DFT (PBEsol) predicts that ditantalum carbide [P-31m] has a density of electronic states g(E) within roughly 0.4 eV on either side of the Fermi level of 0.385 states/eV per atom and a maximum zone-centre vibrational frequency of the computational cell of 697.6 cm⁻¹. DFT (PBEsol) predicts that Heusler Co2MnSb [Fm-3m] (under 6 GPa) has a cell volume per atom of 13 Å^3/atom. r2SCAN+D3(BJ) gives AgO2F6 [P-1] (under 1 GPa) a wavenumber of the lowest-lying optical phonon at the Brillouin zone centre (negative if imaginary) of 87.66 cm⁻¹. hybrid DFT (HSE06) predicts that La3Zn2Al intermetallic [P4/mmm] (remark: doubtful: it includes the strain energy of another functional's geometry) has a ΔEf of -0.4 eV/atom. DFT (r2SCAN) gives NiCu2Al intermetallic [P4/mmm] a theoretical electronic band gap of 0.0 eV. When WSe2 (P63/mmc) is measured, the volume is 20.15 Å³/atom (diffraction). GFN1-xTB (tight binding) gives Td-tungsten(IV) selenide [Pmn21] (remark: doubtful: it relaxed to a cell whose proportions differ from the given one's by over 8%) a cell volume per atom of 19 Å^3/atom. hybrid DFT (HSE06) gives magnesium hexafluorostannate [Fm-3m] a calculated density of 3.466 g cm⁻³, a mean NN distance of 1.969 Å, a lattice constant a of 7.897 Å and an avg. NN distance at the Sn site (6 neighbors) of 1.967 Å. DFT (PBEsol) gives NaRhS2 [P-3m1] a θD^el of 367.4 K. DFT (PBEsol) gives TlSiP [R3m] (lattice parameters set to AlSiP values) a density of electronic states g(E) within roughly 0.2 eV on either side of the Fermi level of 0.071 states/eV per atom. In experiments on unstrained Zr0.5Ti0.5O2 (alloy, Pbcn), the band gap is 3.65 eV (diffuse reflectance at room temperature). GW (G₀W₀@PBE) predicts that ordered Zr0.5Ti0.5O2 [C2] ((001)-plane biaxial strain: +3%, cell clamped out of plane) has a theoretical Eg (direct) of 5.104 eV. DFT (PBEsol) predicts that ordered Cd0.5Zn0.5Se0.5Te0.5 [P3m1] (biaxially strained by -3% in the (0001) plane) has a strain energy of 14.38 meV per atom and a direction-averaged in-plane stress σip (positive for tension) of -2.812 GPa. DFT (r2SCAN) gives Li3Ru intermetallic [P63/mmc] (lattice parameters set to Mg3Ru values) a theoretical electronic band gap of 0.0 eV. CHGNet 0.3.0 (machine-learned potential) gives ThCr2Si2-type SrRh2As2 (ε = +3.6% along [001], all other strain components zero) a wavenumber of the lowest-lying optical phonon at the Brillouin zone centre (negative if imaginary) of 53.19 cm⁻¹. DFT (PBEsol) gives YZr2Au intermetallic [P4mm] a resistivity ρ at 300 K of 98 μΩ·cm. TASK predicts that BaSr3Mg2As4 [Cm] (+1.5% uniaxial strain along [001], other dimensions held) has a theoretical electronic band gap of 2.2 eV. DFT (r2SCAN) predicts that Cu2CdGeSeTe3 [Cm] (+1.5% biaxial strain in the (001) plane) has a strain energy of 2.339 meV per atom and a direction-averaged in-plane stress σip (positive for tension) of 0.902 GPa. hybrid DFT (HSE06) gives Na4AuHCl2 [P2/m] a ΔEf of -1.0 eV/atom. DFT (PBEsol) predicts that ZrCu3S4 [P-43m] has a resistivity ρ at 300 K of 112 μΩ·cm. DFT (r2SCAN) predicts that SrCoCu2O4 [P4/mmm] has a density of electronic states g(E) within roughly 0.2 eV on either side of the Fermi level of 0.284 states/eV per atom, a spin polarization around the Fermi energy of 53.22 % and a maximum local spin moment of 2.087 μ_B. DFT (PBEsol) gives MgBe2Se2S [Cc] a ΔEf of -1.0 eV/atom. r2SCAN+D3(BJ) predicts that TiTe3 [P21/m] has a ΔEf of -0.6 eV/atom. WC predicts that ordered Ta2Ga0.5Al0.5C [P-6m2] (remark: doubtful: it includes the strain energy of another functional's geometry) has a ΔEf of -0.6 eV/atom. r2SCAN-L gives full-Heusler TiPd2Sn a density of electronic states g(E) within roughly 0.2 eV on either side of the Fermi level of 0.622 states/eV per atom and a ⟨vF⟩ of 3.421 10⁵ m/s. DFT (r2SCAN) gives Cs3Ga3SbAs2H3 [R3] a theoretical electronic band gap of 1.2 eV. TPSS predicts that WN [P63mc] has a density of electronic states g(E) within roughly 0.2 eV on either side of the Fermi level of 0.694 states/eV per atom, a ⟨vF⟩ of 3.902 10⁵ m/s and an energy per atom referenced to the Cm structure of 336.4 meV per atom. DFT (PBEsol) predicts that NaLuRuH6 [F-43m] has a wavenumber of the lowest-lying optical phonon at the Brillouin zone centre (negative if imaginary) of 143.8 cm⁻¹, an average ε∞ of 5.619, a directionally averaged long-wavelength refractive index of 2.370 and an optical anisotropy Δn (ne − no) of 0.000. HSEsol predicts that HfRuCoZn intermetallic [F-43m] has a theoretical electronic band gap of 0.0 eV. DFT (PBEsol) predicts that BaSrScNbO6 [Cm] (+1% biaxial strain in the (001) plane) has a strain energy of 2.428 meV per atom and a direction-averaged in-plane stress σip (positive for tension) of 2.883 GPa. PET-OMat-S (machine-learned potential) gives Ru2CuPtO8 (ruthenium copper platinum oxide) [Immm] a wavenumber of the lowest-lying optical phonon at the Brillouin zone centre (negative if imaginary) of 128.8 cm⁻¹. DFT (r2SCAN) gives ordered Ga0.8Al0.2N [I-4] (remark: without LO-TO splitting) a highest-frequency Γ mode without LO–TO splitting of 712 cm⁻¹. DFT (PBEsol) gives Sr2MgAl intermetallic [R3m] (remark: without LO-TO splitting) a highest-frequency Γ mode without LO–TO splitting of 283 cm⁻¹. BEEF-vdW predicts that Sn2P2Te5 [P-3m1] (lattice parameters set to Ge2P2Te5 values) (remark: without LO-TO splitting) has a highest-frequency Γ mode without LO–TO splitting of 249 cm⁻¹.